DFT results

* copper oxide Cu3O [P-31m, No. 162]: MACE-MPA-0 (machine-learned potential) highest zone-center phonon frequency of the computed cell 376.7 cm⁻¹
* Ta2WSiC4 [P3m1, No. 156], +1.6% (0001) biaxial strain: r2SCAN+SOC mean density of states in a window of roughly ±0.2 eV centred on E_F 0.486 states/eV per atom, E_strained − E_unstrained 6.647 meV/atom, average in-plane stress (tensile positive) 5.022 GPa
* Ti3Sn2S5Se5 [P3m1, No. 156], under 4 GPa pressure: r2SCAN+D3(BJ) frequency of the lowest Γ-point optical mode (negative values denote imaginary frequencies) 22.42 cm⁻¹
* Ti2MoC2Si [P3m1]: r2SCAN meta-GGA lattice constant a 3.059 Å, c-axis lattice parameter 17.68 Å, ρ 5.650 g cm⁻³, mean distance to the closest neighbouring atom 2.201 Å
* intermetallic ZrTi5Zn2In4 [I4mm, No. 107]: PET-OMat-S (machine-learned potential) isotropic shear modulus μ (Hill approximation) 46.35 GPa, VRH Young's modulus 119.6 GPa, highest zone-center phonon frequency of the computed cell 248.0 cm⁻¹, mixing energy relative to Zr3ZnIn2 and Ti3ZnIn2 in the P4/mmm structure 3.829 meV/atom, Poisson's ratio (Voigt–Reuss–Hill average) 0.290, longitudinal acoustic velocity (polycrystalline average) 4.778 km s⁻¹
* intermetallic HfTiSn [I4mm, No. 107]: optB88-vdW mean density of states in a window of roughly ±0.2 eV centred on E_F 0.918 states/eV per atom, mean Fermi speed 2.192 10⁵ m/s
* Ti2Mo2Ru [I4/mmm]: DFT (PBEsol) E_form -0.4 eV atom⁻¹
* cobalt nickel zinc nitride Co2NiZnN [P4/mmm, No. 123]: SCAN (remark: doubtful: it includes the strain energy of another functional's geometry) E_form -0.1 eV atom⁻¹
* Al4PAs3 [R3m], +2% biaxial strain in the (0001) plane: r2SCAN meta-GGA frequency of the lowest Γ-point optical mode (negative values denote imaginary frequencies) 65.86 cm⁻¹, orientation-averaged phonon thermal conductivity at room temperature 53.50 W/(m K), lattice thermal conductivity κ_⊥ (normal to c) at room temperature 60.60 W/(m K), orientation-averaged phonon thermal conductivity at room temperature for isotopically pure material 53.50 W/(m K)
* ZrTa5Pt2 [P-4m2]: DFT-LDA mean density of states in a window of roughly ±0.2 eV centred on E_F 0.742 states/eV per atom
* francium cadmium chloride FrCdCl3 [Pm-3m, No. 221], [110], [001] shear strain component = +1.5%: HSE06 hybrid DFT computed direct gap E_g,dir 3.533 eV
* intermetallic Ta2NbOs3Rh6 [C2/m, No. 12]: DFT (PBEsol) E_form -0.4 eV atom⁻¹
* In4LiI5 [R-3m]: DFT (PBEsol) conduction-band effective mass 0.33 m_e
* intermetallic VCo [Pm-3m, No. 221]: LAK computed bandgap 0.0 eV
* CaO2 [C2/c], -4.5% biaxial strain in the (001) plane: HSE06 hybrid DFT computed direct gap E_g,dir 5.210 eV
* BeCdGeS3O [P1, No. 1], -1% (010) biaxial strain: HSE06 hybrid DFT computed bandgap 3.0 eV
* ZrVGa [P4/nmm], on the lattice of ZrVSi: OFR2 mean density of states in a window of roughly ±0.2 eV centred on E_F 0.871 states/eV per atom
* NaCd2InSeS3 [Cm, No. 8]: DFT (PBEsol) conduction-band effective mass 0.16 m_e
* silver gold sulfide AgAuS [P21/m, No. 11], +1% (100) biaxial strain: rVV10 frequency of the lowest Γ-point optical mode (negative values denote imaginary frequencies) 10.61 cm⁻¹
* K2Li2SeTe [P4mm], -2.4% uniaxial strain along [110]: DFT (PBEsol) cell volume per atom 26 Å3/atom
* Sc4NS3 [Cmmm, No. 65], fixed Sc4BS3 cell: HSE06 hybrid DFT computed bandgap 0.0 eV
* magnesium titanium carbide MgTi2C [R3m, No. 160]: r2SCAN meta-GGA frequency of the lowest Γ-point optical mode (negative values denote imaginary frequencies) 114.6 cm⁻¹
* NbRhAu [I4mm]: DFT (PBEsol) E_form -0.3 eV atom⁻¹
* 2H-MoTe2 [P63/mmc], -0.5% uniaxial strain along [0001]: HSE06 hybrid DFT computed direct gap E_g,dir 1.406 eV; vs experiment: unstrained MoTe2 (P63/mmc): smallest direct gap 1.06 eV (spectroscopic ellipsometry)